First-principles data

crystal & symmetry & case & theory & volume [Å³ per atom] & measured \\
\hline
alpha-quartz-type boron orthophosphate & - & - & SevenNet-0 (machine-learned potential) & 10.0 & volume 9.48 Å³/atom (diffraction) \\
AlCu & R-3m & - & GGA-PBEsol & 13.3 & AlCu (C2/m): volume 14.03 Å³/atom (diffraction) \\
C1b MnPtSn & - & +2% (111) biaxial strain & GGA-PBEsol & 19.4 & unstrained MnPtSn (F-43m): volume 20.47 Å³/atom (diffraction) \\
intermetallic PrMnPb$_2$ & P$\bar{6}$2m, no. 189 & - & GGA-PBE & 28.4 & - \\
hafnium zirconate & P$\bar{4}$m2, no. 115 & -1.6% (001) biaxial strain & GGA-PBEsol & 10.7 & - \\
NbSiC2 & P3m1 & at 8 GPa & PET-OMAD-S (machine-learned potential) & 11.7 & - \\
strontium vanadium iridium oxide (Sr$_2$VIrO$_6$) & C2/m, no. 12 & - & PBE+U & 12.2 & - \\
L12 Ni$_3$Mn & - & - & revPBE & 11.6 & volume 11.60 Å³/atom (diffraction) \\